At the PET-OMat-S (machine-learned potential) level, BeMg2O3 [No. 44] shows a lowest optical phonon at the zone centre (negative if imaginary) of 217.7 cm⁻¹.
At the GGA-PBEsol level, YCo2Si2 [No. 139] shows a lowest optical phonon at the zone centre (negative if imaginary) of 177.3 cm⁻¹.
At the rVV10 level, GeBi2Te4 [No. 166] (+1.5% uniaxial strain along [1-100], other dimensions held) shows a lowest optical phonon at the zone centre (negative if imaginary) of -34.19 cm⁻¹.
At the r²SCAN+D3(BJ) level, Xe [No. 194] (at 1.5 GPa) shows a lowest optical phonon at the zone centre (negative if imaginary) of 32.38 cm⁻¹.
At the GGA-PBEsol level, ordered Na0.5Li0.5TaS2 [No. 164] (-1.5% biaxial strain in the (0001) plane) shows a lowest optical phonon at the zone centre (negative if imaginary) of 45.90 cm⁻¹.
At the PET-MAD-S 1.6+D3(BJ) (machine-learned potential) level, CsClF2 [No. 12] shows a lowest optical phonon at the zone centre (negative if imaginary) of 86.67 cm⁻¹.
At the r²SCAN level, LiIrSe2 [No. 166] (-3% biaxial strain in the (11-20) plane) shows a lowest optical phonon at the zone centre (negative if imaginary) of 100.3 cm⁻¹.
At the r²SCAN level, ordered LaRuGe0.5Si0.5 [No. 99] (at 4 GPa) shows a lowest optical phonon at the zone centre (negative if imaginary) of 99.43 cm⁻¹.
At the PET-OMAD-S (machine-learned potential) level, AlIn2Te2S2 [No. 8] shows a lowest optical phonon at the zone centre (negative if imaginary) of 39.19 cm⁻¹.
At the LDA level, FeB [P-6m2] (+2.25% biaxial strain in the (11-20) plane) shows a lowest optical phonon at the zone centre (negative if imaginary) of 557.9 cm⁻¹.
According to r²SCAN, Be4SO7 [No. 216] has a lowest optical phonon at the zone centre (negative if imaginary) of 190.6 cm⁻¹, a mean lattice thermal conductivity at 300 K of 45.51 W/(m K) and a mean lattice thermal conductivity at 300 K with a single isotope of each element of 45.66 W/(m K).
At the r²SCAN level, NaCdPSe4 [I-4] shows a lowest optical phonon at the zone centre (negative if imaginary) of 20.58 cm⁻¹, a mean electronic relative permittivity of 4.667, a long-wavelength refractive index (mean over directions) of 2.160 and a birefringence (extraordinary less ordinary index) of -0.014.
According to PBEsol+SOC, Ag3Cd [No. 221] (on the lattice of Ag3In) has a lowest optical phonon at the zone centre (negative if imaginary) of 101.5 cm⁻¹.
At the MACE-MPA-0 (machine-learned potential) level, InBiO2 [R-3m] shows a lowest optical phonon at the zone centre (negative if imaginary) of 62.39 cm⁻¹.
At the r²SCAN+D3(BJ) level, TiO2 (anatase) shows a lowest optical phonon at the zone centre (negative if imaginary) of 156.8 cm⁻¹.
According to r²SCAN, WNi4 [I4/mmm] (on the lattice of WRh4) has a lowest optical phonon at the zone centre (negative if imaginary) of 62.44 cm⁻¹.
At the PET-MAD-S 1.6 (machine-learned potential) level, Bi2O2Te [I4/mmm] (+2% uniaxial strain along [001]) shows a lowest optical phonon at the zone centre (negative if imaginary) of 30.43 cm⁻¹.
At the GGA-PBEsol level, Rh5Zn [No. 123] (+0.8% biaxial strain in the (001) plane) shows a lowest optical phonon at the zone centre (negative if imaginary) of 92.49 cm⁻¹.
According to GGA-PBEsol, wurtzite ZnTe (+1.12% shear strain between [1-100] and [11-20]) has a lowest optical phonon at the zone centre (negative if imaginary) of 41.71 cm⁻¹, a mean lattice thermal conductivity at 300 K of 17.31 W/(m K), a lattice thermal conductivity across the c axis at 300 K of 17.48 W/(m K), a lattice thermal conductivity along the c axis at 300 K of 16.96 W/(m K) and a mean lattice thermal conductivity at 300 K with a single isotope of each element of 17.95 W/(m K). Experiment gives unstrained ZnTe (F-43m) a thermal conductivity of 18 W/(m K) (300 K) and a thermal conductivity of 0.18 W/(cm K) (300 K, lattice part). Experiment gives unstrained ZnTe (cubic, F-43m) a thermal conductivity of 0.18 W/(cm K) (300 K).
According to PET-MAD-S 1.6 (machine-learned potential), BeCd4S2Te3 [R3m] has a lowest optical phonon at the zone centre (negative if imaginary) of 22.52 cm⁻¹, a mean lattice thermal conductivity at 300 K of 2.604 W/(m K), a lattice thermal conductivity across the c axis at 300 K of 3.076 W/(m K) and a mean lattice thermal conductivity at 300 K with a single isotope of each element of 2.644 W/(m K).
At the WC level, CuO [No. 131] (-0.8% uniaxial strain along [100]) shows a lowest optical phonon at the zone centre (negative if imaginary) of 165.9 cm⁻¹.
At the vdW-DF2 level, KAgH2F4 [I422] shows a lowest optical phonon at the zone centre (negative if imaginary) of 61.97 cm⁻¹.
At the GGA-PBEsol level, Zr4RhGa [No. 97] shows a lowest optical phonon at the zone centre (negative if imaginary) of 76.29 cm⁻¹, a resistivity from phonons at 300 K (in the basal plane) of 109.6 μΩ cm, a resistivity from phonons at 300 K (along c) of 39.75 μΩ cm, an electron-phonon coupling constant λ of 0.586 and an electrons' mean free path at 300 K of 2.427 nm.
According to GGA-PBEsol, PbGeAs2 [No. 122] (on the lattice of CdGeAs2) has a lowest optical phonon at the zone centre (negative if imaginary) of -71.91 cm⁻¹.
According to optB88-vdW, BaTaN2 [No. 166] has a lowest optical phonon at the zone centre (negative if imaginary) of 31.67 cm⁻¹.
At the rVV10 level, ordered ZrS0.5Se0.5Te [No. 156] shows a lowest optical phonon at the zone centre (negative if imaginary) of 15.77 cm⁻¹.
According to r²SCAN, CaMg3Se4 [No. 8] (at 1 GPa) has a lowest optical phonon at the zone centre (negative if imaginary) of 69.97 cm⁻¹, a mean electronic relative permittivity of 4.589 and a long-wavelength refractive index (mean over directions) of 2.142.
At the GGA-PBEsol level, ordered Hf0.5Ti0.5GeSi [No. 5] shows a lowest optical phonon at the zone centre (negative if imaginary) of 114.2 cm⁻¹, an electron-phonon coupling constant λ of 0.323 and an electrons' mean free path at 300 K of 10.86 nm.
According to GGA-PBEsol, MoB3 [No. 166] (+0.8% biaxial strain in the (0001) plane) has a lowest optical phonon at the zone centre (negative if imaginary) of 250.7 cm⁻¹.
At the r²SCAN level, Mg4P6As12S [I-43m] shows a lowest optical phonon at the zone centre (negative if imaginary) of -49.07 cm⁻¹.
According to r²SCAN, Mg3CdSe4 [R-3m] (on the lattice of Mg3ZnSe4) has a lowest optical phonon at the zone centre (negative if imaginary) of 71.75 cm⁻¹, a mean electronic relative permittivity of 6.504 and a long-wavelength refractive index (mean over directions) of 2.550.
At the rVV10 level, Hf2SnSe4Te2 [No. 156] (on the lattice of Hf2TiSe4Te2) shows a lowest optical phonon at the zone centre (negative if imaginary) of 17.07 cm⁻¹.